formula & space group & case & method & remark & computed Eg (direct) [eV] & observed \\
\hline
C5Si & P-3m1 & - & HSE06@PBE & - & 3.934 & - \\
Mo3S5Se & - & sheet & HSE06 & - & 2.314 & - \\
Li₃AuO₃ & P4₂/mnm & on the lattice of Li3CuO3 & PBE & - & 2.058 & - \\
TiGeO₄ & Cmmm & on the lattice of SnGeO4 & r2SCAN & - & 1.383 & - \\
MgCd2HgTe4 & Pm & +2.25% shear strain between [010] and [100] & LDA & - & 0.450 & - \\
CuInCl₄ & P2/m & - & GW (G0W0@PBE) & - & 1.665 & - \\
NaYF4 & R-3m & +1% uniaxial strain along [0001] & HSE06 & - & 8.821 & - \\
GeBi₄Te₇ & P3̄m1 & +3% biaxial strain in the (0001) plane & HSE06@PBE & doubtful: the step to a band edge, which was taken from another method's bands, may not hold here & 0.469 & unstrained GeBi4Te7 (P-3m1): band gap 0.22 eV (0 K, intrinsic conductivity against temperature) \\